Simulation summary

DFT-r2SCAN run on NbNi2Al (space group P4/mmm) finished: ab-plane electron-phonon resistivity at room temperature = 10.30 micro-ohm cm, c-axis electron-phonon resistivity at room temperature = 14.78 micro-ohm cm, λ_e-ph = 0.345, electron mean free path λ (300 K) = 8.302 nm [expt.: NbNi2Al (Fm-3m): electron–phonon coupling constant = 0.52 (by McMillan's formula, McMillan formula)]
DFT-r2SCAN run on MgCd2ZnSe4 (space group Pm), pressure: 0.5 GPa finished: unit-cell edge length a = 6.893 Å, unit cell dimension b = 4.199 Å, c lattice constant = 7.297 Å, ρ = 4.957 g/cc, mean nearest-neighbour distance = 2.532 Å, shortest Mg–neighbor distance in the first coordination shell = 2.558 Å
PET-OMAD-S (machine-learned potential) run on Ba2SrAg (space group P4mm) finished: G_H = 8.87 GPa, Young's modulus E in the Hill approximation = 21.80 GPa, elastic stiffness c11 = 31.77 GPa, elastic stiffness c12 = 4.07 GPa, elastic stiffness c13 = 6.64 GPa, elastic stiffness c33 = 22.93 GPa
DFT-PBEsol run on KRbLaYTe3S (space group Pm) finished: compression modulus = 29 GPa
PBEsol+SOC run on Ti4MoRu3 (space group P4/mmm) finished: theoretical E_g = 0.00 eV
DFT-r2SCAN run on Zr3SiO8 (space group I-42m) finished: unit-cell edge length a = 4.966 Å, c lattice constant = 10.46 Å, ρ = 5.535 g/cc, mean nearest-neighbour distance = 1.887 Å, average distance from Zr to its 4 nearest neighbors = 2.070 Å
MS2 run on scheelite-type lutetium orthoarsenate (remark: doubtful: it includes the strain energy of another functional's geometry) finished: formation energy = -2.35 eV per atom
DFT-HSE06 run on RbTaAs2 (space group I-42d), at the lattice parameters of KTaAs2 (remark: without LO-TO splitting) finished: ω_max(Γ) = 315 cm^-1
MN15-L run on RbLi2Sb (space group R-3m) finished: hole conductivity effective mass (directional harmonic mean) = 0.371 m₀
DFT-r2SCAN run on ordered SrTe0.25Se0.75 (space group Pmmm) (remark: doubtful) finished: CBM effective mass = 0.39 m₀
HSE12+SOC run on TaNb2Mo5 (space group I4/mmm), under biaxial strain of -1.5% in the (001) plane finished: volume = 15.8 A^3/atom
DFT-PBEsol run on K2MgCdP2 (space group P-4m2) (remark: doubtful) finished: one-third of the trace of the high-frequency dielectric tensor = 7.568, orientation-averaged phonon thermal conductivity at room temperature = 2.791 W/m-K, phonon thermal conductivity κ_ph in the plane normal to c at room temperature = 3.541 W/m-K, c-axis phonon thermal conductivity κ_ph at room temperature = 1.290 W/m-K, average κ_L at room temperature (isotopically pure) = 2.821 W/m-K, directionally averaged long-wavelength refractive index = 2.751
SevenNet-l3i5 (machine-learned potential) run on titanium (Ti) (space group Pm-3n) finished: volume = 17.6 A^3/atom [expt.: Ti (P63/mmc): volume = 17.64 Å³/atom (diffraction)]
DFT-PBEsol run on InGaAl4N6 (space group Cm) finished: G_H = 100.4 GPa, Young's modulus E in the Hill approximation = 255.2 GPa, Poisson's ratio (Voigt–Reuss–Hill average) = 0.271, Vickers hardness (empirical model) = 15.16 GPa, polycrystalline longitudinal sound velocity = 8.348 km s⁻¹
PET-OMat-S (machine-learned potential) run on Cd2Hg2ZnS5 (space group I-4m2), -1% biaxial strain in the (001) plane finished: lowest zone-centre optic mode frequency (negative when imaginary) = 26.94 cm^-1
DFT-PBEsol run on MgVO3 (space group Cmcm) finished: volume = 13.9 A^3/atom [expt.: MgVO3 (Cmmm): volume = 13.88 Å³/atom (diffraction)]